First-principles data

When PdCuAl4 (space group P4/mmm) is calculated with SCAN, the density of states within about 0.2 eV of the Fermi energy is 0.323 states/eV per atom.
We ran DFT-PBEsol on GeFe2O4 (space group Fd-3m) (at 6 GPa) and found that its density of states within about 0.4 eV of the Fermi energy is 0.452 states/eV per atom, its near-EF spin polarization is -98.42 % and its largest on-site spin moment is 3.689 μB. As measured, GeFe2O4 (Fd-3m) has an ordered moment of 4.05 μB (for Fe, the largest amplitude of a modulated moment, at 1.8 K, by neutron diffraction, on a powder).
We ran DFT-PBE on In3Ga2P3As2 (space group R3m) (at 4 GPa) and found that its cell volume per atom is 24.2 Å³/atom.
We ran DFT-PBEsol on In5Sb4Bi (space group R3m) (+2.4% biaxial strain in (0001), no Poisson relaxation) and found that its mean nearest-neighbor separation is 2.864 Å, its shortest In–neighbor distance in the first coordination shell is 2.853 Å and its maximum distance from In to its first-shell neighbors is 2.930 Å.
When InGaS2 (space group P63mc) is calculated with PET-MAD-S 1.6+D3(BJ) (machine-learned potential), the cell volume per atom is 23.8 Å³/atom.
We ran DFT-PBE on ScCuMn2S4 (space group P4/mmm) (pressurized to 8 GPa) and found that its density of states within about 0.2 eV of the Fermi energy is 0.537 states/eV per atom, its near-EF spin polarization is 30.05 % and its largest on-site spin moment is 1.123 μB.
When LiTl2InF6 (space group Fm-3m) (+2% axial strain along [001] at fixed cross-section) is calculated with DFT-PBE, the ΔE vs. the undeformed cell is 0.790 meV/atom and the uniaxial stress σ (positive in tension) is 0.786 GPa.
When Sc3Al2N5 (space group R-3m) (-1.5% biaxial strain parallel to (0001)) is calculated with DFT-PBE, the direction-averaged hole mass mh (harmonic mean) is 0.475 m_0, the ΔE vs. the undeformed cell is 8.029 meV/atom and the mean biaxial stress (tension positive) is -8.298 GPa.
When WMoS2Se2 (space group P-3m1) (uniaxially strained by +1% along [1-100]) is calculated with PBE+D3(BJ) (remark: doubtful: the gap is so narrow that the bands may be inverted), the electron effective mass is 0.67 m_0.
We ran GFN1-xTB (tight binding) on GaN (-1.5% biaxial strain parallel to (11-20)) and found that its cell volume per atom is 12.7 Å³/atom. Measurements on unstrained GaN (P63mc) find a volume of 11.52 Å³/atom (diffraction).
When Mo4SSe3Te4 (space group P3m1) (-0.8% biaxial strain parallel to (0001)) is calculated with PBE+D3(BJ), the out-of-plane strain normal to (0001) is 0.350 %.
We ran WC on CdZnGeO4 (space group Pmc21) (pressurized to 4 GPa) and found that its cell volume per atom is 10.5 Å³/atom.